Calculated properties

When triclinic C<sub>7</sub>H<sub>9</sub>NO<sub>2</sub>S (P1) ((100) in-plane biaxial strain of +1.5%, no out-of-plane cell relaxation) is calculated with rVV10 (remark: doubtful: the cell isn't fully relaxed), the average electron effective mass is 1.94 m0.

When β-PbO (Pbcm) (-1.6% uniaxial deformation along [001]) is calculated with LDA, the average electron effective mass is 0.38 m0.

When ZnTe (F-43m) (+1.2% shear strain between [110] and [001]) is calculated with r2SCAN, the average electron effective mass is 0.11 m0. In experiments on unstrained ZnTe (cubic, F-43m), the electron mass is 0.122 m_e.

We ran rVV10 on monoclinic C<sub>16</sub>H<sub>28</sub>N<sub>2</sub>O<sub>2</sub>Hg (C2) and found that its average electron effective mass is 5.25 m0.

When an atomically thin sheet of MgI<sub>2</sub> is calculated with r2SCAN, the average electron effective mass is 0.40 m0.

We ran rVV10 on monoclinic C<sub>6</sub>H<sub>7</sub>N<sub>3</sub>O<sub>3</sub> (P2<sub>1</sub>/c) (under biaxial strain of -0.8% in the (001) plane) (remark: doubtful) and found that its average electron effective mass is 3.84 m0.

When hexagonal RbCsSc<sub>2</sub>S<sub>4</sub> (P-6m2) is calculated with r2SCAN, the average electron effective mass is 0.63 m0.

We ran HLE17 on tetragonal Bi<sub>2</sub>O<sub>2</sub>Se (I4/mmm) and found that its average electron effective mass is 0.21 m0. Experiment gives it an electron mass of 0.37 m_e (along c).